Al₃Ir (P6₃/mmc) by PBEsol (remark: doubtful: it includes the strain energy of another functional's geometry) → ΔE_f -0.64 eV/atom
CN₂O₂Pr₂ (P-3m1), -0.75% uniaxial strain parallel to [11-20] by PBEsol → volume per atom 15.1 Å³/atom
ReO3-type AlF₃, -2% isotropic strain within the (001) plane by LDA (remark: doubtful) → m_h* (harmonic average over directions) 2.411 m_e
O₆Pb₂TiZr (I4/m) by WC (remark: doubtful) → effective mass of electrons 0.82 m_e
AlGa₂InO₆ (R3), +2.4% (0001) biaxial strain, out-of-plane dimension fixed by revTPSS → effective mass of electrons 0.21 m_e
Ni₂Th (Fd-3m) by PBEsol → bulk modulus B 147 GPa
spinel LiTi2O4 (Fd-3m), +1.5% biaxial strain in the (001) plane by RPBE → density of states N(E) averaged over approximately E_F ± 0.4 eV 0.372 states/eV per atom, elastic strain energy 2.878 meV/atom, mean biaxial stress (tension positive) 2.749 GPa
Cd2SeTe (P3m1), +3% biaxial strain in the (0001) plane by PBE → elastic strain energy 11.93 meV/atom, mean biaxial stress (tension positive) 1.954 GPa
δ-NW by PBE → density of states N(E) averaged over approximately E_F ± 0.2 eV 0.510 states/eV per atom, average v_F 7.116 10⁵ m/s
F₃Mo₂P₃ (Cmmm), pressurized to 3 GPa by r2SCAN → density of states N(E) averaged over approximately E_F ± 0.2 eV 0.380 states/eV per atom
BiNbO₆Pb₂ (Amm2) by SevenNet-0+D3(BJ) (machine-learned potential) → lowest zone-center optical phonon frequency (negative if imaginary) 44.86 cm^-1
AlInP₂ (P-4m2), +0.5% uniaxial strain parallel to [001] by r²SCAN+rVV10 → volume per atom 22.8 Å³/atom
AgF₆PdRb₂ (I4/mmm), -2% uniaxial strain parallel to [001] by PBE → density of states N(E) averaged over approximately E_F ± 0.2 eV 0.382 states/eV per atom
NiS₅Ta₂ (Cmcm), +0.5% isotropic strain within the (010) plane by PBE+D3(BJ) (remark: doubtful: the k-mesh, or the interpolation on it, may be too coarse) → lowest zone-center optical phonon frequency (negative if imaginary) -83.80 cm^-1
MoSe₂Te₂W (P3m1) by PBE+D3(BJ) → m_h* (harmonic average over directions) 1.039 m_e
Si₂TaZr (Amm2) by PET-OMAD-S (machine-learned potential) → lowest zone-center optical phonon frequency (negative if imaginary) 49.05 cm^-1
AgInS2 (Aem2) by SevenNet-l3i5 (machine-learned potential) → energy difference ΔE with respect to the I-42d ordered configuration 40.54 meV/atom
AlAsIn₂P₂ (Cm), -1% uniaxial strain parallel to [010] by PBE0 → theoretical E_gap 2.45 eV
orthorhombic PdTi martensite, +3% uniaxial strain parallel to [010] by PBE → volume per atom 15.9 Å³/atom; vs measured: unstrained PdTi (Pm-3m): volume = 16.08 Å³/atom (diffraction)
spinel Co₂NiS₄ by PBEsol → ΔE_f -0.59 eV/atom
Mg₃SSe₂ (I-4m2) by PBE → theoretical E_gap 2.69 eV
SSeSn, two-dimensional (2D) nanosheet by HSE06 → theoretical E_gap 1.67 eV
CoMnNiW (Fmmm), +1.5% (001) biaxial strain, out-of-plane dimension fixed by LDA → mean nearest-neighbour (NN) spacing 2.412 angstrom, shortest center-to-vertex distance in the W coordination polyhedron 2.438 angstrom, longest W–X distance (X = first-shell neighbor) 2.758 angstrom
AsGa₃Sb₂ (Cc), Cc ordering by PBE (remark: doubtful: it includes the strain energy of another functional's geometry) → ΔE_f -0.20 eV/atom